Benchmark for cubic perovskite RbVF3

Lattice constant a. Calculations give 4.135 Å with PBEsol, 4.228 Å with PBE and 4.17 Å with r2SCAN. In the lab it is 4.17 Å and 4.182 Å (diffraction).

Curie-Weiss temperature. Calculations give -126 K with r²SCAN+U and -137 K with r²SCAN+U+rVV10 fit to orders. In the lab it is -190 K (cubic perovskite, magnetic susceptibility).

Néel temperature. Calculations give 98 K with r²SCAN+U+rVV10 fit to orders, Monte Carlo and 90 K with r²SCAN+U. In the lab it is 130 K (cubic perovskite).

Volume. Calculations give 14.69 Å³/atom with r²SCAN+U, 14.77 Å³/atom with PBE+rVV10L, 14.46 Å³/atom with r²SCAN+U+rVV10, 15.33 Å³/atom with MS-PBEl, 15.56 Å³/atom with MACE-MPA-0 (machine-learned potential), 14.33 Å³/atom with r²SCAN+D3(BJ), 14.36 Å³/atom with r²SCAN+rVV10, 14.79 Å³/atom with HSE06, 15.58 Å³/atom with PET-OMat-S (machine-learned potential), 14.5 Å³/atom with r2SCAN, 14.14 Å³/atom with PBEsol and 15.07 Å³/atom with PBE. Measurements give 14.63 Å³/atom (diffraction).